Calculated properties

formula  symmetry  system  measured  theory  remark  result
HgTe  F-43m  -  HgTe (zinc blende, F-43m): highest zone-centre phonon 116 cm⁻¹ (film, 1.5 K, resonant Raman scattering)  PBE+D3(BJ)  without LO-TO splitting  ω$_{max}$(Γ) 111 1/cm
cubic BaTiO3  Pm-3m  -  density 6.02 g/cm³ (cubic), a = 4.01 Å (cubic perovskite)  PBE  -  mass density 5.902 g cm⁻³; mean NN distance 2.184 Å; length of lattice vector a 4.033 Å; average of the 6 shortest interatomic distances from the Ti site 2.017 Å
antifluorite Li2Se  Fm-3m  -  -  PBE+D3  -  electron band mass 0.37 mₑ
cubic manganese(IV) oxide (MnO$_{2}$)  Fd$\bar{3}$m, #227  -  MnO2 (rutile, P42/mnm): ordered moment 2.34 μB (for Mn, neutron scattering)  r2SCAN  not the ground state  G$_{H}$ 75.38 GPa; Hill-averaged Young's modulus 185.9 GPa; elastic modulus C$_{11}$ 187.1 GPa; elastic modulus C$_{12}$ 80.63 GPa; elastic modulus C$_{44}$ 95.15 GPa; highest spin magnetic moment among all atomic sites 2.923 Bohr magnetons
monoclinic BiSbSe$_{3}$  Cm, #8  at a pressure of 4.5 GPa  -  PBE+D3(BJ)  -  mean atomic volume 24.2 Å^3/atom
cubic Mn$_{2}$FeO$_{4}$  Fd$\bar{3}$m, #227  in the FeNi$_{2}$O$_{4}$ lattice  -  PBE  -  mean NN distance 1.917 Å; average of the 6 shortest interatomic distances from the Mn site 1.945 Å
ilmenite-type MnGeO3  R-3  -2% uniaxial strain along [0001]  -  PBEsol  -  net spin moment 0.00 μB/atom
cubic Cu$_{4}$NH  P$\bar{4}$3m, #215  -  -  PBE  -  calculated bandgap energy 0.00 eV
cubic Rh$_{2}$LiAs  Fm$\bar{3}$m, #225  at a pressure of 3 GPa  -  optB88-vdW  without LO-TO splitting  ω$_{max}$(Γ) 426 1/cm
AgFeO2  Cmcm  -  -  HSE03  -  highest spin magnetic moment among all atomic sites 4.039 Bohr magnetons
rhombohedral aluminium oxide (Al$_{2}$O$_{3}$)  R3m, #160  +0.75% biaxial strain parallel to (0001)  unstrained Al2O3 (R-3c): volume 8.50 Å³/atom (diffraction)  LDA  -  mean atomic volume 9.0 Å^3/atom
triclinic PbGeSi$_{2}$N$_{4}$O$_{2}$  P1, #1  -  -  LAK  -  electron band mass 0.58 mₑ
trigonal Mo$_{2}$W$_{2}$Se$_{7}$Te  P3m1, #156  -3% biaxial strain parallel to (0001)  -  GFN1-xTB (tight binding)  -  hole effective mass (harmonic mean over directions) 0.575 mₑ; strain energy per atom 19.98 meV per atom; direction-averaged in-plane stress σ$_{ip}$ (positive for tension) -5.932 GPa
tetragonal SnPbSe$_{2}$  P4/mmm, #123  -  -  PBE  -  bulk modulus B 48 GPa
rhombohedral InCuBr$_{4}$  R$\bar{3}$m, #166  -  -  PBEsol  -  enthalpy of formation -0.53 eV atom⁻¹
zirconium disulphide (ZrS$_{2}$)  -  2D form, in the TiS$_{2}$ lattice  -  MS2  -  valence band maximum below the vacuum level 6.11 eV
D022 VNi3  I4/mmm  at 1.5 GPa  -  LDA  -  calculated bandgap energy 0.00 eV
Fe2Ni3  I4/mmm  -  Fe0.4Ni0.6 (alloy, Fm-3m): saturation moment per atom 1.45 μB  r2SCAN  -  net spin moment 1.54 μB/atom
molybdenum(IV) sulfide (MoS$_{2}$)  -  2D form, in-plane ε$_{xx}$ = ε$_{yy}$ = -1.2%  -  RPBE  doubtful  hole effective mass (harmonic mean over directions) 0.600 mₑ
monoclinic Nb$_{2}$TaC$_{3}$  P2/m, #10  in the TaNb$_{2}$N$_{3}$ lattice  -  PBEsol  -  density of electronic states g(E) within roughly 0.4 eV on either side of the Fermi level 0.326 states/eV per atom
rhombohedral rubidium hexafluoroantimonate (RbSbF$_{6}$)  R$\bar{3}$, #148  -  -  PBEsol  -  softest optical mode frequency at q = 0 (negative if unstable) 51.56 1/cm; mean electronic dielectric constant ε$_{∞}$ 2.055; directionally averaged long-wavelength refractive index 1.433; refractive index difference n$_{e}$ − n$_{o}$ 0.013
fcc titanium  -  -  Ti (P63/mmc): longitudinal speed of sound 6.3 km/s, transverse speed of sound 3125 m/s (298 K), Debye temperature 420 K (compiled low-temperature limit)  EAM (force field)  -  longitudinal sound velocity v$_{l}$ (polycrystalline) 5.696 km/s; transverse sound velocity v$_{t}$ of the polycrystalline aggregate 2.770 km/s; Θ$_{D}$ (elastic) 354.0 K
B2 CoFe  Pm-3m  +2% biaxial strain in the (001) plane  unstrained Fe0.5Co0.5 (B2, Pm-3m): ordered moment 3 μB (for Fe, ordered alloy, approximate value, polarised neutron diffraction)  PBE  -  spin polarization around the Fermi energy -56.45 %; highest spin magnetic moment among all atomic sites 2.791 Bohr magnetons; strain energy per atom 7.747 meV per atom; direction-averaged in-plane stress σ$_{ip}$ (positive for tension) 5.345 GPa
monoclinic Nb$_{2}$Zr$_{2}$HfN$_{5}$  Cm, #8  -  -  PET-MAD-S 1.6 (machine-learned potential)  -  enthalpy of formation -1.65 eV atom⁻¹